Simulation summary

We ran HSE06 on Mg<sub>2</sub>RhCuSb<sub>2</sub> (magnesium rhodium copper antimonide) (I-42d) and found that its calculated E<sub>g</sub> is 0.00 eV.
When Ca<sub>3</sub>CdO<sub>4</sub> (calcium cadmium oxide) (Cmmm) is calculated with r²SCAN, the calculated E<sub>g</sub> is 3.30 eV.
We ran GW (G₀W₀@r2SCAN) on Zr<sub>3</sub>GeO<sub>8</sub> (I-42m) (start: r²SCAN) and found that its calculated E<sub>g</sub> is 6.15 eV.
When the K-Ca-Au compound KCa<sub>2</sub>Au<sub>4</sub> (I4/mmm) is calculated with r²SCAN, the calculated E<sub>g</sub> is 0.00 eV.
When TeO<sub>3</sub> (tellurium trioxide) (P6<sub>3</sub>/mmc) is calculated with HSE06, the calculated E<sub>g</sub> is 2.27 eV. When TeO3 (VF3-type rhombohedral (phase I, beta-TeO3), R-3c) is measured, the band gap is 3.25 eV (powder).
When the V-Cu compound VCu<sub>4</sub> (I4/m) (no spin) is calculated with r²SCAN, the calculated E<sub>g</sub> is 0.00 eV.
We ran HSE06 on CaSiF₆ (Pn3̄, cubic) and found that its calculated E<sub>g</sub> is 9.96 eV.
When zircon (ZrSiO<sub>4</sub>) is calculated with G0W0 with spin-orbit coupling, the calculated E<sub>g</sub> is 7.30 eV. Experiment gives it a band gap of 7.1 eV (estimate from synchrotron-excited luminescence spectra).
When NiW<sub>4</sub>S<sub>8</sub> (nickel tungsten sulfide) (P2<sub>1</sub>/m) is calculated with r²SCAN, the calculated E<sub>g</sub> is 0.57 eV.
We ran HSE06 on Ba<sub>8</sub>RuTa<sub>15</sub>O<sub>48</sub> (barium ruthenium tantalum oxide) (P312) and found that its calculated E<sub>g</sub> is 3.19 eV.
We ran HSE06 on SrTi2O4 (Cmcm) and found that its calculated E<sub>g</sub> is 2.04 eV.
We ran HSE06 on LiUN2 (I41/amd) and found that its calculated E<sub>g</sub> is 2.20 eV.
When Nd<sub>8</sub>O<sub>9</sub>Se<sub>3</sub> (C2/m) is calculated with r²SCAN (remark: 4f levels left out), the calculated E<sub>g</sub> is 2.64 eV.
When Zn<sub>15</sub>PtSn<sub>8</sub>O<sub>32</sub> (zinc platinum tin oxide) (C2/m) is calculated with r2SCANh, the calculated E<sub>g</sub> is 1.16 eV.
When monoclinic yttrium oxyhydroxide is calculated with HSE06, the calculated E<sub>g</sub> is 5.78 eV.
When Mg<sub>3</sub>Pd<sub>20</sub>Si<sub>6</sub> (magnesium palladium silicide) (I4/mmm) is calculated with r²SCAN, the calculated E<sub>g</sub> is 0.00 eV.
We ran HSE06 on InAt (Fm-3m) and found that its calculated E<sub>g</sub> is 1.31 eV.
We ran DD-RSH-CAM with spin-orbit coupling on corundum-type gallium oxide and found that its calculated E<sub>g</sub> is 5.88 eV. Experiment gives it a band gap of 5.1 eV (α, corundum).
When Ni2Pt8Cu3Zn2Al (P4/mmm) is calculated with r²SCAN, the calculated E<sub>g</sub> is 0.00 eV.
We ran HSE06 on NaMn<sub>11</sub>Ge<sub>11</sub>O<sub>33</sub>(CO<sub>3</sub>) (P1) and found that its calculated E<sub>g</sub> is 2.10 eV.
When Sc3Ag2Zn2 (I4/mmm) is calculated with r²SCAN, the calculated E<sub>g</sub> is 0.00 eV.
We ran HSE06 on ZnBe<sub>4</sub>O<sub>5</sub> (zinc beryllium oxide) (P2<sub>1</sub>) and found that its calculated E<sub>g</sub> is 6.82 eV.
We ran DD-r2SCANH with spin-orbit coupling on Ra<sub>3</sub>Pb<sub>6</sub>Te<sub>2</sub>Se<sub>7</sub> (P-31m) and found that its calculated E<sub>g</sub> is 1.17 eV.
We ran HSE06 on ZnSO<sub>4</sub> (zinc sulfate) (I-4) and found that its calculated E<sub>g</sub> is 6.66 eV.